compound & symmetry & case & method & remark & result & expt. \\
\hline
monoclinic NiRuSi4 & C2/m & (100) face, film thickness 6.3 Å & r2SCAN meta-GGA & - & DOS within ~0.2 eV of EF 0.468 states/eV per atom & - \\
trigonal Al3CuCo & P3m1 & - & EAM (force field) & - & atomic volume 15.7 Å3/atom & - \\
monoclinic ordered GeS0.5Te0.5 & Cm & - & HSE06@PBE & - & computed band gap Eg 0.94 eV & - \\
rhombohedral Al9Ba5 & R-3m & - & DFT (PBE) & - & atomic volume 28.1 Å3/atom & - \\
orthorhombic ordered PtGe0.5Si0.5 & Pmc21 & neutral Si-on-Pt antisite (next to 2 Ge, 4 Pt and 4 Si), 32-atom simulation cell, with respect to the elemental phases & r2SCAN meta-GGA & doubtful: it includes the strain energy of another functional's geometry & energy of formation 3.13 eV & - \\
Al6Co & - & slab cut parallel to the (100) plane, around 9 Å thick, {310} surface in the parent cubic setting & revPBE & - & DOS within ~0.2 eV of EF 0.467 states/eV per atom & - \\
tetragonal ordered CsCl0.5Br0.5 & P4/mmm & O incorporated on the Cl sublattice, 1 out of 8 & r2SCAN+rVV10 & doubtful: it includes the strain energy of another functional's geometry & substitution energy 3.36 eV & - \\
rhombohedral Al2Hg3S6 & R3 & Sn incorporated on the Al sublattice (site 1 of 2), 1 out of 6 & TPSS & - & total magnetization of the cell 0.997 Bohr magnetons; maximum local spin moment 0.201 Bohr magnetons & - \\
orthorhombic Nb2GeS & Imm2 & - & DFT (PBE) & doubtful & DOS within ~0.2 eV of EF 0.202 states/eV per atom & - \\
Ca3ZnF8 & Pm-3m & - & r2SCAN meta-GGA & - & electron band mass 0.57 m₀ & - \\
B2 CsI & - & (110) face, film thickness 19.1 Å & DFT (PBEsol) & - & ⟨dNN⟩ 3.877 Å; slab thickness between the outermost nuclei 15.93 Å; shortest interatomic distance 3.843 Å & - \\
monoclinic Cr2F5 & C2/c & - & r2SCAN+rVV10 & - & maximum local spin moment 3.038 Bohr magnetons & ordered moment 3.59 μB (for Cr, 2 K, neutron powder diffraction) \\